DFT results

| compound | space group | case | theory | remark | result | lab value |
|---|---|---|---|---|---|---|
| La2AuAg3 | Pmm2 | at a pressure of 3 GPa | vdW-DF-cx | - | mean atomic volume 22.2 A^3/atom | - |
| Nb2TiSnS8 | P-1 | - | r2SCAN+D3(BJ) | - | electronic DOS in a window of about ±0.4 eV centered on the Fermi energy 0.422 states/eV per atom | - |
| Sr2Pb | Fm-3m | - | HSE06 | - | theoretical lowest direct band-gap energy E_dir 0.892 eV | - |
| ZrMo2O8 | C2/m | +3.38% shear strain between [100] and [010] | r2SCAN+rVV10 | - | strain energy E_s 2.205 meV atom⁻¹; shearing stress 1.468 GPa | - |
| Ni9FeSn2 | Immm | - | LDA | - | electronic DOS in a window of about ±0.4 eV centered on the Fermi energy 1.083 states/eV per atom; spin polarisation of the electronic states near the Fermi level -26.19 %; largest atomic spin magnetic moment 2.946 μ_B | - |
| Ta2NbCN2 | Imm2 | - | r2SCAN+SOC | - | mean atomic volume 11.7 A^3/atom | - |
| Zn2Cd4SeTe5 | P3m1 | -1.5% biaxial strain in the (0001) plane | Stillinger-Weber (force field) | without LO-TO splitting | highest phonon wavenumber at q = 0 (without LO–TO splitting) 291 cm^-1 | - |
| rhombohedral barium metatitanate | R3m | +1.5% uniaxial deformation along [11-20] | GW (G0W0 from HSE06) | - | theoretical energy band gap 4.14 eV | unstrained BaTiO3 (perovskite, P4mm): band gap = 3.3 eV (approximate) |
| TiZrMo2Si2 | I4mm | - | HSE06 | without LO-TO splitting | highest phonon wavenumber at q = 0 (without LO–TO splitting) 405 cm^-1 | - |
| MnGa | Cmcm | - | PBEsol | - | mean atomic volume 13.1 A^3/atom | - |
| WVGe2Si2 | Amm2 | - | PET-OMat-S (machine-learned potential) | - | heat of formation -0.17 eV atom⁻¹ | - |
| CdZn4S2Te3 | R3m | - | r2SCAN+SOC | - | mean atomic volume 26.1 A^3/atom | - |
| AgGa4AlSe8 | P-42m | - | r2SCAN | - | mean atomic volume 25.0 A^3/atom | - |
| In3B2As5 | Imm2 | - | PBEsol+D3(BJ) | doubtful: it includes the strain energy of another functional's geometry | heat of formation 0.12 eV atom⁻¹ | - |
| B6Si | R-3m | - | HSE06 | - | heat of formation 0.04 eV atom⁻¹ | B6Si (phase not stated): formation enthalpy = -122 kJ/mol |
| Ga4Al2P3As3 | P-4m2 | - | r2SCAN | - | electron effective mass 0.31 m0 | - |
| arsenopyrite (iron arsenide sulfide) | - | at a pressure of 3 GPa | PBEsol | - | shear modulus (VRH average) 135.6 GPa; VRH-averaged elastic modulus E 324.8 GPa; VRH Poisson's ratio 0.198; longitudinal wave speed c_L in a polycrystal 7.380 km/s; polycrystalline transverse sound velocity 4.530 km/s | - |
| BN | F-43m | - | PET-OMAD-S (machine-learned potential) | - | mean atomic volume 5.9 A^3/atom | volume = 5.91 Å³/atom (diffraction) |
| Li2ScRhO4 | P2/m | - | optB88-vdW | - | electron effective mass 1.17 m0 | - |
| LaCu2Si | R-3m | - | MACE-MPA-0 (machine-learned potential) | - | shear modulus (VRH average) 38.24 GPa; VRH-averaged elastic modulus E 98.34 GPa; C11 174.7 GPa; C12 62.07 GPa; C13 43.11 GPa; C33 88.78 GPa | - |
| WRh3 | Pm-3m | - | SCAN | - | electronic DOS in a window of about ±0.2 eV centered on the Fermi energy 0.619 states/eV per atom; average Fermi velocity 4.352 10⁵ m/s | - |
| HgF2 | Fm-3m | - | PBEsol | - | B_0 101 GPa | bulk modulus = 94.4 GPa (powder, high-pressure X-ray diffraction) |
| ordered Mo0.25W0.75O2 | Pm-3m | - | HSE06 | - | heat of formation -1.72 eV atom⁻¹ | - |
| ZrPtNi4 | F-43m | at 7.5 GPa | HSE06 | - | mean atomic volume 12.2 A^3/atom | - |
| K2TeCl4 | I4/mmm | - | PET-MAD-S 1.6 (machine-learned potential) | - | C44 4.30 GPa; VRH Poisson's ratio 0.288; longitudinal wave speed c_L in a polycrystal 2.941 km/s; polycrystalline transverse sound velocity 1.604 km/s; Θ_D (elastic) 169.1 K | - |
| Rb2PdOSe | Imm2 | - | RS-DDH | - | theoretical lowest direct band-gap energy E_dir 3.204 eV | - |
| Ni3In | P63/mmc | -2.4% uniaxial strain along [1-100] | PBEsol | - | electronic DOS in a window of about ±0.2 eV centered on the Fermi energy 1.128 states/eV per atom; spin polarisation of the electronic states near the Fermi level -37.58 %; largest atomic spin magnetic moment 0.191 μ_B; strain energy E_s 3.889 meV atom⁻¹; σ_uniaxial (tensile > 0) -4.100 GPa | - |
| ScCuOSe | P4/nmm | - | LDA | doubtful: it includes the strain energy of another functional's geometry | heat of formation -2.00 eV atom⁻¹ | - |
| Heusler MnPd2In | - | - | PBEsol | - | heat of formation -0.36 eV atom⁻¹ | - |
| RhIr | P-3m1 | - | PBEsol+DMFT | - | largest screened d-shell local moment in the paramagnetic phase 0.152 μ_B; largest instantaneous d-shell magnetic moment 1.312 μ_B; ratio of the quasiparticle effective mass to the band mass 1.136 | - |
| Ni3Ge | P6_3/mmc | -2.4% uniaxial deformation along [1-100] | r2SCAN | - | strain averaged over the two transverse directions 0.772 % | - |
| CdHg2In3Sb3Se3 | Cm | in the CdHg2In3Sb3S3 lattice | HSE06 | - | theoretical lowest direct band-gap energy E_dir 0.224 eV | - |